First-principles data

| compound | space group | case | theory | remark | result | measured |
|---|---|---|---|---|---|---|
| Ca2SeS | P4/mmm | - | PET-MAD-S 1.6+D3(BJ) (machine-learned potential) | - | bulk modulus B0 56 GPa | - |
| ReSTe | F-43m | (001) surface, 10.2 Å film | PBE+rVV10L | doubtful: it includes the strain energy of another functional's geometry | specific surface energy 0.72 J/m2 | - |
| delta′-NbN | P63/mmc | neutral N vacancy, 36-atom cell, N-rich | WC | doubtful: it includes the strain energy of another functional's geometry | ΔEf 3.50 eV | - |
| In3PAs2(11-20) | P3m1, no. 156 | 4.2 Å thick film | PBE+D3(BJ) | - | calculated band gap Eg 1.68 eV | bulk In3PAs2 (alloy, F-43m): band gap 0.7 eV (0 K, transmission edge and photoluminescence) |
| Zr4Al2CN | P-3m1, no. 164 | P_C center, 1/4 substitution | PBE | - | density of electronic states g(E) within roughly 0.4 eV on either side of the Fermi level 0.390 states/eV per atom | - |
| Ti4GaAl3 | Pmmm, no. 47 | - | PBE | - | formation enthalpy -0.43 eV atom⁻¹ | - |
| OsSi | R3, no. 146 | neutral V_Si center (4-fold site), +1% biaxial strain in the (111) plane, 32-atom supercell | PBEsol0 | - | calculated width of the largest electronic gap close to EF 0.240 eV; calculated energy gap between occupied and unoccupied states 0.000 eV | undoped OsSi (P213): band gap 0.34 eV (direct) |
| Li2Sn5(1 0 0) | P4/mbm, no. 127 | 15.2 Å thick film | WC | doubtful: it includes the strain energy of another functional's geometry | specific surface energy 0.53 J/m2 | - |